Computed values

compound  space group  system  method  remark  result  measured
WNb2Mo3Co7  R3m, rhombohedral  -  DFT (PBE)  -  calculated band gap 0.00 eV  -
La2FeNiGa4  Amm2, orthorhombic  (001) biaxial strain, ε = +1.2%  vdW-DF-C09  -  magnetic moment 0.26 μB/atom  -
dipotassium trisulfide  Cmc2_1, orthorhombic  (001) biaxial strain, ε = -1.5%  WC  -  volume 25.8 Å³/atom  unstrained K2S3 (Cmc21): volume 27.08 Å³/atom (diffraction)
SrGa2  P6/mmm  -0.8% uniaxial strain along [1-100]  DFT (PBEsol)  -  lowest optical phonon at the zone centre (negative if imaginary) 70.49 cm⁻¹  -
InGa4YN6  Cm, monoclinic  -  revPBE  -  electron effective mass 0.15 m_e  -
Mn2Pt3Ni3  P4mm  +3% uniaxial strain along [100]  DFT (r2SCAN)  -  density of states within about 0.2 eV of the Fermi level 0.515 states/eV per atom; spin polarisation near the Fermi level -24.55 %; largest spin moment on one atom 3.817 μB  -
Co2RuSi  Fm-3m, cubic  keeping the Co2MnSi lattice  DFT (PBE)  -  magnetic moment 0.83 μB/atom  -
Y3AlN4  I4/mmm, tetragonal  ordered, space group Immm, 50% unlike pairs  PET-MAD-S 1.6 (machine-learned potential)  -  energy relative to the Cmmm order -2.108 meV/atom  -
alpha-cuprous tetrachloroaluminate  -  -  DFT (PBEsol)  -  lowest optical phonon at the zone centre (negative if imaginary) 54.10 cm⁻¹  -
indium metal  I4_1/amd, tetragonal  -  PET-OMat-S (machine-learned potential)  -  lowest optical phonon at the zone centre (negative if imaginary) -30.16 cm⁻¹  -
rutile (titanium(IV) oxide)  -  under uniaxial strain of +1.5% in the [001] direction  GFN1-xTB (tight binding)  -  calculated smallest direct gap 1.461 eV  unstrained TiO2 (rutile, P42/mnm): smallest direct gap 3.2 eV
SnGeSi4  Imm2, orthorhombic  -  DFT (LDA)  -  volume 22.2 Å³/atom  -
Pd2TeSe3  P21  -  DFT (PBEsol)  -  shortest distance from Pd to its first shell of neighbours 2.539 Å; longest distance from Pd to its first shell of neighbours 2.682 Å  -
Zr3NbO8  Amm2, orthorhombic  -  DFT (PBE)  doubtful  density of states within about 0.4 eV of the Fermi level 0.302 states/eV per atom  -
LiMg14Sn  Amm2  -  revPBE  -  density of states within about 0.4 eV of the Fermi level 0.383 states/eV per atom  -
LuIn2GaO6  R3, rhombohedral  -  DFT (PBE)  -  calculated smallest direct gap 2.064 eV  -
CuZn4As3  P-6m2  -  MACE-MPA-0 (machine-learned potential)  doubtful: it relaxed to a cell whose proportions differ from the given one's by over 8%  formation energy 0.11 eV/atom  -
MnFeNi  I4mm, tetragonal  +1.5% (001) biaxial strain, out-of-plane dimension fixed  DFT (PBEsol)  doubtful  mean distance to the nearest neighbour 2.453 Å; shortest distance from Ni to its first shell of neighbours 2.468 Å; longest distance from Ni to its first shell of neighbours 2.499 Å  -
ZrHfSiO6  P222_1, orthorhombic  ordered, space group P2221, 0% unlike pairs  MACE-MPA-0 (machine-learned potential)  -  volume 21.2 Å³/atom  -
MgBeO2  P3m1, trigonal  under uniaxial strain of +1% in the [1-100] direction  SevenNet-0 (machine-learned potential)  -  volume 9.6 Å³/atom  -
MoWRu4Co2  P-6m2, hexagonal  (0001) biaxial strain, ε = +1%  DFT (PBE)  -  magnetic moment 0.38 μB/atom  -
PdCd3  Pm-3m, cubic  under uniaxial strain of -1.5% in the [001] direction  revTPSS  -  density of states within about 0.2 eV of the Fermi level 0.302 states/eV per atom; mean Fermi velocity 11.91 10⁵ m/s  -
MgCdScGa3O8  R3m, rhombohedral  -  DFT (PBEsol)  -  calculated smallest direct gap 2.423 eV  -
MgSnO2  Imma, orthorhombic  under uniaxial strain of +1.5% in the [010] direction  DFT (LDA)  -  energy relative to the unstrained cell 2.394 meV/atom; uniaxial stress, positive in tension 3.179 GPa  -